Computed values

Calculations on Ni3Sn4 in C2/m with vdW-DF3-opt2 yield a compression modulus of 104 GPa.
Calculations on monoclinic ZrO2 in P2_1/c with revPBE yield a compression modulus of 177 GPa. As measured, it has a bulk modulus of 210 GPa (ZrO2 type, 7-coordinated).
Calculations on rock-salt CsH with B3LYP yield a compression modulus of 9 GPa. Measurements on it find a bulk modulus of 8 GPa (NaCl structure).
Calculations on Cs2W3O9(TeO3) in P6_3 with vdW-DF-cx, Reuss's bound, as under hydrostatic pressure yield a compression modulus of 47 GPa.
With rVV10, we obtain for rock-salt ZrN in Fm-3m a compression modulus of 241 GPa. Measurements on it find a bulk modulus of 248 GPa.
Calculations on rhombohedral Bi in R-3m with vdW-DF2, Reuss's bound, as under hydrostatic pressure yield a compression modulus of 18 GPa. In the lab, Bi (R-3m) shows a bulk modulus of 34.2 GPa (at 4.2 K, from ultrasonic wave velocities, on a single crystal).
Calculations on fluorite UO2 with PET-OMat, Reuss's bound at 300 K, on a structure that the potential relaxed and DFT didn't yield a compression modulus of 178 GPa. Measurements on UO2 (Fm-3m) find a bulk modulus of 212.7 GPa (fluorite, single crystal, from stiffness constants).
Calculations on wurtzite-derived BeSiN2 with PET-OMAD, Reuss's bound at 300 K, on a structure that the potential relaxed and DFT didn't yield a compression modulus of 213 GPa.
Calculations on paraelectric SbSI in Pnma with rev-vdW-DF2 yield a compression modulus of 20 GPa.
Calculations on thenardite-type Cd2SiO4 with PET-OMAD, Reuss's bound at 300 K, on a structure that the potential relaxed and DFT didn't yield a compression modulus of 113 GPa. Experiment gives it a bulk modulus of 119.2 GPa (single crystal, 298 K, single-crystal X-ray diffraction in a diamond-anvil cell to 9.51 GPa).
Calculations on rutile GeO2 in P42/mnm with vdW-DF-cx yield a compression modulus of 229 GPa. Measurements on GeO2 (P42/mnm) find a bulk modulus of 258 GPa (rutile, K' assumed 7).
With MS2, we obtain for NaClO3 in P2_13 a compression modulus of 29 GPa. In experiments on NaClO3 (P213), the bulk modulus is 25.6 GPa (single crystal, 298 K, from single-crystal elastic constants).
Calculations on ceria (CeO2) in Fm-3m with r2SCAN+D3 yield a compression modulus of 195 GPa. In the lab, it shows a bulk modulus of 220 GPa (fluorite).
Calculations on Nb2SnC MAX phase with AM05 yield a compression modulus of 178 GPa. In the lab, it shows a bulk modulus of 180 GPa (211 MAX phase, hexagonal, powder, 300 K, high-pressure synchrotron XRD in DAC).
With DFT-r2SCAN, we obtain for CsCl-type NH4Cl in P-43m a compression modulus of 26 GPa. Experiment gives NH4Cl (solid, Pm-3m) a bulk modulus of 18.2 GPa (single crystal, 300 K, from single-crystal elastic constants, cubic).
Calculations on MAX-phase Ti2GeC with rev-vdW-DF2 yield a compression modulus of 161 GPa. Experiment gives it a bulk modulus of 211 GPa (MAX phase).
With r2SCAN+rVV10, we obtain for chalcopyrite ZnSnAs2 in I-42d a compression modulus of 65 GPa.
Calculations on filled skutterudite CeRu4Sb12 with BLYP yield a compression modulus of 76 GPa. Measurements on it find a bulk modulus of 96.6 GPa (filled skutterudite, single crystal, 4.2 K, ultrasonic phase comparison).
Calculations on NaCl-type KI (at the r2SCAN+rVV10 geometry) with RPA yield a compression modulus of 13 GPa. Measurements on it find a bulk modulus of 12.4 GPa (NaCl type, mean cation polyhedral modulus, equals crystal's by symmetry).
Calculations on Ni2SiO4 spinel with LAK yield a compression modulus of 213 GPa. Experiment gives Ni2SiO4 (Fd-3m) a bulk modulus of 223 GPa (spinel).
Calculations on NaCl-type YbS with BLYP yield a compression modulus of 53 GPa. When it is measured, the bulk modulus is 72 GPa.
Calculations on CoP in Pnma with r2SCAN+rVV10 yield a compression modulus of 205 GPa.
With B3LYP, we obtain for GaAs a compression modulus of 62 GPa. When it is measured, the bulk modulus is 75.3 GPa (293 K).
Calculations on BaMnF4 in Cmc2_1 with revTPSS, Reuss's bound, as under hydrostatic pressure yield a compression modulus of 50 GPa.
Calculations on SrGeO3 in Pm-3m with r2SCAN, Reuss's bound at 300 K yield a compression modulus of 180 GPa. When it is measured, the bulk modulus is 203 GPa (powder, synchrotron X-ray diffraction at 22-55 GPa).
With DFT-HSE06, we obtain for orthorhombic perovskite SmScO3 a compression modulus of 177 GPa.
With OFR2, we obtain for hexagonal close-packed Tc a compression modulus of 322 GPa. When it is measured, the bulk modulus is 278 GPa (hcp, polycrystal, 298 K).
With DFT-HSE06, we obtain for gamma'-MoC in P63/mmc a compression modulus of 377 GPa.
With PBEsol, Reuss's bound, as under hydrostatic pressure, we obtain for 2H-MoSe2 a compression modulus of 25 GPa. When it is measured, the bulk modulus is 45.7 GPa.
Calculations on wolframite-type MgWO4 with optB86b-vdW, under hydrostatic pressure yield a compression modulus of 142 GPa. In the lab, it shows a bulk modulus of 160 GPa (wolframite, powder, high-pressure x-ray diffraction).
With BLYP, we obtain for α-CsCl in Pm-3m a compression modulus of 12 GPa. Measurements on it find a bulk modulus of 18.2 GPa (CsCl type, 300 K, adiabatic).
With HSEsol, we obtain for chalcopyrite CuGaSe2 a compression modulus of 73 GPa. Measurements on it find a bulk modulus of 71 GPa (chalcopyrite).